{"formula": "hexagonal WSe2 (tungsten diselenide)", "sg": "P-6m2, no. 187", "xc": "DFT-r2SCAN", "high-frequency dielectric constant ε_∞": 10.23}
{"formula": "monoclinic C2HN3", "sg": "Cc, no. 9", "xc": "DFT-r2SCAN", "high-frequency dielectric constant ε_∞": 4.81, "min. optical phonon freq. (Γ point) [cm^-1]": 472, "max. Gamma-point phonon frequency (incl. LO/TO splitting) [cm^-1]": 3386, "average frequency ω_avg of the polar lattice vibrations [cm^-1]": 904}
{"formula": "orthorhombic TiCa2O4", "sg": "Pmc21, no. 26", "xc": "DFT-r2SCAN", "high-frequency dielectric constant ε_∞": 4.61, "min. optical phonon freq. (Γ point) [cm^-1]": 104, "max. Gamma-point phonon frequency (incl. LO/TO splitting) [cm^-1]": 821, "average frequency ω_avg of the polar lattice vibrations [cm^-1]": 133}
{"formula": "CaCN2", "sg": "R-3m", "xc": "DFT-r2SCAN", "high-frequency dielectric constant ε_∞": 3.20, "min. optical phonon freq. (Γ point) [cm^-1]": 249, "max. Gamma-point phonon frequency (incl. LO/TO splitting) [cm^-1]": 2221}
{"formula": "tetragonal ZnNa2SiS4", "sg": "I-4, no. 82", "xc": "DFT-r2SCAN", "high-frequency dielectric constant ε_∞": 4.10, "min. optical phonon freq. (Γ point) [cm^-1]": 80, "max. Gamma-point phonon frequency (incl. LO/TO splitting) [cm^-1]": 559, "average frequency ω_avg of the polar lattice vibrations [cm^-1]": 126}
{"formula": "rhombohedral YAgS2", "sg": "R-3m, no. 166", "xc": "DFT-r2SCAN", "high-frequency dielectric constant ε_∞": 6.78, "minimum optical vibrational frequency [cm^-1]": 39, "max. Gamma-point phonon frequency (incl. LO/TO splitting) [cm^-1]": 306, "frequency ω for in-phase motion of silver and its periodic copies [cm^-1]": 45}
{"formula": "tetragonal Ag2NaCl3", "sg": "I4/mmm, no. 139", "xc": "DFT-r2SCAN", "high-frequency dielectric constant ε_∞": 3.76, "minimum optical vibrational frequency [cm^-1]": 31, "max. Gamma-point phonon frequency (incl. LO/TO splitting) [cm^-1]": 221, "frequency ω for in-phase motion of silver and its periodic copies [cm^-1]": 68}
{"formula": "monoclinic Zn2NH2F3", "sg": "Pc, no. 7", "xc": "DFT-r2SCAN", "high-frequency dielectric constant ε_∞": 2.56}
{"formula": "orthorhombic ScTeCl", "sg": "Cccm, no. 66", "xc": "DFT-r2SCAN", "high-frequency dielectric constant ε_∞": 6.37}
{"formula": "monoclinic BaZn2P2O8", "sg": "P21/c, no. 14", "xc": "DFT-r2SCAN", "high-frequency dielectric constant ε_∞": 2.64, "min. optical phonon freq. (Γ point) [cm^-1]": 50, "max. Gamma-point phonon frequency (incl. LO/TO splitting) [cm^-1]": 1151}
{"formula": "monoclinic SnCs2Se3", "sg": "C2/m, no. 12", "xc": "DFT-r2SCAN", "high-frequency dielectric constant ε_∞": 4.01}
{"formula": "cubic NaK2BF6", "sg": "Fm-3m, no. 225", "xc": "DFT-HSE06", "high-frequency dielectric constant ε_∞": 2.01, "min. optical phonon freq. (Γ point) [cm^-1]": 110, "max. Gamma-point phonon frequency (incl. LO/TO splitting) [cm^-1]": 708, "polar coupling factor 1/ε(∞) − 1/ε(0)": 0.432}
{"formula": "ZnSnF6", "sg": "R-3", "xc": "DFT-r2SCAN", "high-frequency dielectric constant ε_∞": 2.25, "min. optical phonon freq. (Γ point) [cm^-1]": 122, "max. Gamma-point phonon frequency (incl. LO/TO splitting) [cm^-1]": 637}
{"formula": "Lu2W3O12", "sg": "Pbcn", "xc": "DFT-r2SCAN", "high-frequency dielectric constant ε_∞": 2.75, "min. optical phonon freq. (Γ point) [cm^-1]": 30, "max. Gamma-point phonon frequency (incl. LO/TO splitting) [cm^-1]": 1022}
{"formula": "orthorhombic PdLiRbAs2", "sg": "Cmcm, no. 63", "xc": "DFT-r2SCAN", "high-frequency dielectric constant ε_∞": 11.99, "min. optical phonon freq. (Γ point) [cm^-1]": 56, "max. Gamma-point phonon frequency (incl. LO/TO splitting) [cm^-1]": 295}
{"formula": "orthorhombic Ta2Ba2O7", "sg": "Cmcm, no. 63", "xc": "DFT-r2SCAN", "high-frequency dielectric constant ε_∞": 4.35}
{"formula": "orthorhombic YSeF (yttrium fluoroselenide)", "sg": "Pmmn, no. 59", "xc": "DFT-r2SCAN", "high-frequency dielectric constant ε_∞": 4.22}
{"formula": "tetragonal ZnLi2F4", "sg": "I-42m, no. 121", "xc": "DFT-r2SCAN", "high-frequency dielectric constant ε_∞": 1.92, "minimum optical vibrational frequency [cm^-1]": 135, "max. Gamma-point phonon frequency (incl. LO/TO splitting) [cm^-1]": 651, "total width of the hyperbolic bands [cm^-1]": 157, "wavenumber of the lowest infrared-active vibration [cm^-1]": 155}
{"formula": "monoclinic CuAsP", "sg": "P21/c, no. 14", "xc": "DFT-r2SCAN", "high-frequency dielectric constant ε_∞": 16.09, "min. optical phonon freq. (Γ point) [cm^-1]": 90, "max. Gamma-point phonon frequency (incl. LO/TO splitting) [cm^-1]": 472}
{"formula": "orthorhombic Sc2MgO4", "sg": "Imma, no. 74", "xc": "DFT-r2SCAN", "high-frequency dielectric constant ε_∞": 3.79, "min. optical phonon freq. (Γ point) [cm^-1]": 167, "max. Gamma-point phonon frequency (incl. LO/TO splitting) [cm^-1]": 747}
{"formula": "ScO(HCO2)", "sg": "Pmm2", "xc": "DFT-r2SCAN", "high-frequency dielectric constant ε_∞": 3.35, "min. optical phonon freq. (Γ point) [cm^-1]": -151, "max. Gamma-point phonon frequency (incl. LO/TO splitting) [cm^-1]": 3059}
{"formula": "rhombohedral MgCs4Ge3Cl12", "sg": "R3m, no. 160", "xc": "DFT-r2SCAN", "high-frequency dielectric constant ε_∞": 4.04}
{"formula": "hexagonal RbH (rubidium hydride)", "sg": "P63/mmc, no. 194", "xc": "DFT-r2SCAN", "high-frequency dielectric constant ε_∞": 2.31, "min. optical phonon freq. (Γ point) [cm^-1]": 53, "max. Gamma-point phonon frequency (incl. LO/TO splitting) [cm^-1]": 731, "average frequency ω_avg of the polar lattice vibrations [cm^-1]": 474}
{"formula": "monoclinic NaAsF6 (sodium hexafluoroarsenate)", "sg": "Cm, no. 8", "xc": "DFT-r2SCAN", "high-frequency dielectric constant ε_∞": 1.73, "min. optical phonon freq. (Γ point) [cm^-1]": -29, "max. Gamma-point phonon frequency (incl. LO/TO splitting) [cm^-1]": 747}
{"formula": "BaBC3N3", "sg": "R-3c", "xc": "DFT-r2SCAN", "high-frequency dielectric constant ε_∞": 3.95, "min. optical phonon freq. (Γ point) [cm^-1]": 72, "max. Gamma-point phonon frequency (incl. LO/TO splitting) [cm^-1]": 2168}
{"formula": "KLaTe2", "sg": "R-3m", "xc": "DFT-r2SCAN", "high-frequency dielectric constant ε_∞": 5.57, "min. optical phonon freq. (Γ point) [cm^-1]": 86, "max. Gamma-point phonon frequency (incl. LO/TO splitting) [cm^-1]": 161, "average frequency ω_avg of the polar lattice vibrations [cm^-1]": 108}
{"formula": "rhombohedral ScRbS2", "sg": "R-3m, no. 166", "xc": "DFT-r2SCAN", "high-frequency dielectric constant ε_∞": 5.11, "minimum optical vibrational frequency [cm^-1]": 87, "max. Gamma-point phonon frequency (incl. LO/TO splitting) [cm^-1]": 369, "maximum refractive index n over all polarization directions": 2.36, "maximum principal value of the scandium Born effective charge tensor [e]": 4.37}
{"formula": "orthorhombic BaSi2B2O8", "sg": "Pnma, no. 62", "xc": "DFT-r2SCAN", "high-frequency dielectric constant ε_∞": 2.74, "minimum optical vibrational frequency [cm^-1]": 76, "max. Gamma-point phonon frequency (incl. LO/TO splitting) [cm^-1]": 1218, "polar coupling factor 1/ε(∞) − 1/ε(0)": 0.224}
{"formula": "hexagonal SbAs (antimony arsenide)", "sg": "P63mc, no. 186", "measured": "SbAs (alloy, R3m): electronic permittivity = 41.6 (Drude fit to room-temperature infrared reflectivity)", "xc": "HSE06+D3", "high-frequency dielectric constant ε_∞": 9.31, "min. optical phonon freq. (Γ point) [cm^-1]": -23, "max. Gamma-point phonon frequency (incl. LO/TO splitting) [cm^-1]": 265}
{"formula": "rhombohedral SrZrO3 (strontium zirconate)", "sg": "R-3c, no. 167", "xc": "DFT-r2SCAN", "high-frequency dielectric constant ε_∞": 4.24, "min. optical phonon freq. (Γ point) [cm^-1]": -40, "max. Gamma-point phonon frequency (incl. LO/TO splitting) [cm^-1]": 801}
{"formula": "rhombohedral MoNbNaO6", "sg": "R3, no. 146", "xc": "DFT-r2SCAN", "high-frequency dielectric constant ε_∞": 5.10, "min. optical phonon freq. (Γ point) [cm^-1]": 85, "max. Gamma-point phonon frequency (incl. LO/TO splitting) [cm^-1]": 970, "average frequency ω_avg of the polar lattice vibrations [cm^-1]": 139}
{"formula": "beta-potassium chromate", "xc": "DFT-r2SCAN", "high-frequency dielectric constant ε_∞": 2.70, "minimum optical vibrational frequency [cm^-1]": 24, "max. Gamma-point phonon frequency (incl. LO/TO splitting) [cm^-1]": 992, "frequency ω for in-phase motion of potassium and its periodic copies [cm^-1]": 129}